Computed values

formula; symmetry; system; theory; remark; calculated min. direct gap [eV]; expt.
trigonal ordered Hg0.5Zn0.5S; P3m1, No. 156; -; WC; -; 0.348; -
cubic lanthanum aluminate; -; -1% uniaxial strain along [110]; HSE06@PBE; -; 5.220; unstrained LaAlO3 (perovskite, R-3c): band gap = 5.6 eV
tetragonal Ba2O6SnTi; P4/mmm, No. 123; -; HSE06; -; 4.004; -
monoclinic Mo2S7SeW2; Pm, No. 6; -2.4% biaxial strain in the (001) plane; LDA; -; 1.243; -
trigonal AlGa2N3; P3m1, No. 156; +2.25% shear strain between [1-100] and [0001]; LDA; -; 2.252; AlGa2N3 (alloy, P63mc): band gap = 4.09 eV (film, photoluminescence peak)
rock-salt SnTe; Fm-3m; -; PBE+SOC; -; 0.216; band gap = 0.3 eV (0 K)
tetragonal Al2LuO6Y; I-42m, No. 121; on the lattice of LaLuAl2O6; PBE+rVV10L; -; 3.711; -
tetragonal KLiTe; P4/nmm, No. 129; +3% biaxial strain in the (001) plane; HSEsol; -; 3.209; -
tetragonal Al3AsSb2; P-4m2, No. 115; +1.5% uniaxial strain along [001]; AM05; -; 0.771; -
wurtzite gallium arsenide; P6_3mc, No. 186; -; GW (G0W0 from PBE); -; 0.954; GaAs (zincblende, F-43m): band gap = 1.43 eV
triclinic CaGe2O5; -; +3% uniaxial strain along [010]; HSE06@PBE; -; 4.038; -
trigonal In4SSeTe2; P3m1, No. 156; -; PBE+D3(BJ); doubtful: the gap is so narrow that the bands may be crossed or inverted; 0.188; -
cubic Ge2MgO6Te; Fm-3m, No. 225; -; HSE06; -; 3.336; -
hexagonal S2ScTl; P6_3/mmc, No. 194; +5.4% shear strain between [0001] and [1-100]; HSE06; -; 2.655; -
monoclinic Cd3MgS3Se; Pm, No. 6; -; HSE06@PBE; -; 2.075; -
β-Si3N4; P63/m; -1.6% biaxial strain in the (0001) plane; GGA-PBE; -; 4.332; unstrained Si3N4 (γ, spinel, Fd-3m): band gap = 5.05 eV
CdZnSSe; P3m1; -2% biaxial strain in the (0001) plane; GGA-PBE; -; 0.586; Cd0.5Zn0.5S0.5Se0.5 (wurtzite, P63mc): band gap = 2.43 eV (film, 300 K, optical transmission)
triclinic BiF12Li2P; P-1, No. 2; on the lattice of Li2BiAsF12; HSE06@PBE; -; 4.573; -
trigonal selenium; P3_121, No. 152; -; GGA-PBE; doubtful: it relaxed to a cell whose proportions differ from the given one's by over 8%; 1.194; smallest direct gap = 1.95 eV (at an unstated temperature)
gamma-germanium telluride; -; -; LDA; -; 0.454; -
half-Heusler CdLiP; -; -; HSE06@PBE; -; 1.422; band gap = 1.3 eV (half-Heusler)
trigonal AsNY2; P3m1, No. 156; -; PBE0@PBE; -; 2.700; -
trigonal Ga3InSSe3; P3m1, No. 156; -; revPBE+D3(BJ); -; 0.876; -
monoclinic ordered Hf0.25Zr0.75O2; C2/m, No. 12; -; r²SCAN; -; 4.156; -
tetragonal ordered Mo0.5W0.5O3; P4/mmm, No. 123; -; GGA-PBEsol; -; 0.213; -
tetragonal yttrium tantalate; P-4m2, No. 115; at 1.5 GPa; GW (G0W0 from PBE); -; 4.233; YTaO4 (C2/c) at ambient pressure: optical gap = 5.0 eV (single crystal, absorption edge from Tauc plots of polarized transmittance)
Ga3AlP2As2; Amm2; +1.2% uniaxial strain along [010]; HSE06@PBE; -; 1.725; -
tetragonal ordered Sn0.5Si0.5C; P-4m2, No. 115; on the lattice of GeSiC2; r2SCAN+rVV10; -; 2.729; -
rhombohedral Ba2LaO6Ta; R-3, No. 148; -; GGA-PBE; -; 3.679; -
trigonal AlGa5N6; P31m, No. 157; -; GGA-PBE; -; 2.090; -
2H-germanium carbide; -; started as wurtzite; PBE+D3(BJ); -; 2.920; -
trigonal ordered Ge0.4Si0.6C; P3m1, No. 156; -3% biaxial strain in the (0001) plane; GGA-PBE; -; 3.163; -